Simulation summary

Task: estimate the HSE06 hybrid DFT result for Ce₂SeBr₂ (space group R3̄m).
Answer: theoretical band gap 0.00 eV

Q: What does r2SCAN meta-GGA give for Sb₂O₃ (space group P2₁/c)?
A: The theoretical band gap is 2.80 eV.
As measured, Sb2O3 (Fd-3m) has an optical gap of 4.0 eV (roughly, for indirect transitions, at an unstated temperature, by optical measurements).

Task: estimate the HSE06 hybrid DFT result for MnCuLiCl₆ (space group P4₂nm).
Answer: theoretical band gap 2.15 eV

Task: estimate the HSE06 hybrid DFT result for Rh₂RuNi (space group P4/mmm).
Answer: theoretical band gap 0.00 eV